Calculated properties

| Crystal | Symmetry | System | Theory | Result | expt. |
|---|---|---|---|---|---|
| NiO2 (nickel(IV) oxide) | - | ultrathin sheet | HSE06+D3 | lattice constant a 2.764 Å; mean distance to the nearest neighbour 1.849 Å; height between the outermost atoms 1.868 Å | - |
| YInO3 (yttrium indate) | #194 | - | DFT (r2SCAN) | computed band gap 2.6 eV | YInO3 (P63cm): band gap 3.8 eV (powder, diffuse reflectance edge) |
| Ga3P2As | I-4m2 | - | evGW@r2SCAN | computed band gap 2.1 eV | - |
| In2Se2TeS | C2/m | 2 + 2 superlattice | DFT (PBEsol) | volume 26 Å³/atom | - |